HSE06+BSE run on COSe in R3m finished: Eb (lowest direct exciton) = 3.553 eV, spectral position of the lowest-energy bright exciton = 4.080 eV
DFT (r2SCAN) run on monoclinic cerium orthoniobate finished: total magnetic moment per atom = 0.17 Bohr magnetons per atom
DFT (r2SCAN) run on Au5In2Bi2 in P-3m1, cell parameters taken from Au5In2Sb2 (remark: doubtful) finished: density of states N(E) averaged over approximately EF ± 0.2 eV = 0.373 states/eV per atom
PET-OMAD-S (machine-learned potential) run on Ba2TlVO6 in R-3, cell parameters taken from Ba2TlNbO6 finished: G_VRH = 34.20 GPa, Hill-averaged Young's modulus = 91.00 GPa, elastic stiffness coefficient c11 = 131.1 GPa, elastic stiffness coefficient c12 = 74.37 GPa, elastic stiffness coefficient c13 = 59.08 GPa, elastic stiffness coefficient c33 = 158.8 GPa
hybrid DFT (HSE06) run on ScGeBiTe4, two-dimensional crystal (remark: doubtful) finished: ionization potential = 6.18 eV
rMS-RPBEl run on V3Cr5 in P4/mmm finished: calculated electronic band gap = 0.00 eV
hybrid DFT (HSE06) run on zinc monosulfide in P3m1, (11-20)-plane biaxial strain: -1.6% finished: CBM effective mass = 0.20 m0; vs lab value: unstrained ZnS (F-43m): electron mass 0.2 m_e (infrared cyclotron resonance in pulsed fields)
DFT (r2SCAN) run on MgTiPt4Ga2 in Amm2 finished: atomic volume = 15.4 Å3/atom
MEAM (force field) run on Fe3Co2 in P-3m1 finished: atomic volume = 13.0 Å3/atom
SevenNet-l3i5 (machine-learned potential) run on Sc4VP5 in Immm finished: lowest optical phonon frequency at Γ (imaginary shown as negative) = 72.42 cm-1
WC run on Ag4Pb in R-3m finished: density of states N(E) averaged over approximately EF ± 0.2 eV = 0.281 states/eV per atom
MN15-L run on Y4Ag3Zn in P4/mmm finished: density of states N(E) averaged over approximately EF ± 0.2 eV = 0.886 states/eV per atom